Within DFT (r2SCAN), rock-salt SnSe [Fm-3m] (+0.75% uniaxial strain along [001]) is found to have a volume of 27.4 Å3/atom. In the lab, unstrained SnSe (Fm-3m) shows a volume of 27.27 Å³/atom (diffraction).
ordered W0.5Mo0.5N [P-3m1, trigonal] (+0.5% biaxial strain in the (0001) plane) was studied in MACE-MPA-0 (machine-learned potential), where its volume equals 10.0 Å3/atom.
Within SevenNet-0 (machine-learned potential), AlInO3 [R-3, rhombohedral] is found to have a volume of 10.9 Å3/atom.
Within WC, cubic perovskite yttrium orthoaluminate (at 2 GPa) is found to have a volume of 9.9 Å3/atom. Measurements on YAlO3 (P63/mmc) at ambient pressure find a volume of 12.34 Å³/atom (diffraction).